Crystal  Space group  Case  Theory  Remark  Result  experimental value
copper sulfide Cu₇S₄  P4̄3m  -  r2SCAN  -  volume per atom 14.8 Å³/atom  Cu7S4 (Pnma): volume 15.48 Å³/atom (diffraction)
Li₆O₅AsCl  F4̄3m  (111) slab  r2SCAN  may be polar  surface energy σ 0.83 J m⁻²  -
BeB₂O₄  I4̄2d  -  r2SCAN  -  net spin moment 0.00 μ_B/atom  -
Mo₇GaSi₁₅AsO₄₈  P1  -  r²SCAN+U  -  formation energy per atom -2.60 eV atom⁻¹  -
strontium beryllium manganese oxide Sr₂BeMnO₅  Imma  -  r2SCAN  -  shear modulus μ 91 GPa; Young modulus 227 GPa  -
zirconium nickel germanide ZrNi₄Ge₂  P4₂/mnm  (201) slab, treated as non-magnetic  LDA  -  WF 4.78 eV  -
AlCa₂SbO₆  P2₁/c  -  HSE06  -  calculated smallest direct gap 5.33 eV; calculated band gap in the presence of spin-orbit coupling 5.24 eV  -
potassium copper thorium sulfide KCuThS₃  Cmcm  -  r2SCAN  -  net spin moment 0.00 μ_B/atom  -
zinc-blende GeSi  F4̄3m  -  r²SCAN+rVV10  -  shear modulus μ 64 GPa; Young modulus 154 GPa  -
ZnBeTe2  I-42d  -  r²SCAN+rVV10  -  formation energy per atom -0.49 eV atom⁻¹  -
chalcopyrite Ga₂AsP  -  Hᵢ  the study of a defect (r²SCAN, against HSE06's band edges)  -  mid-gap defect formation energy in the most favourable chemical-potential limit 2.31 eV  -
Fe₂Pt₃Bi intermetallic  I4/mmm  -  r2SCAN  the magnetic order is undecided  net spin moment 0.00 μ_B/atom  -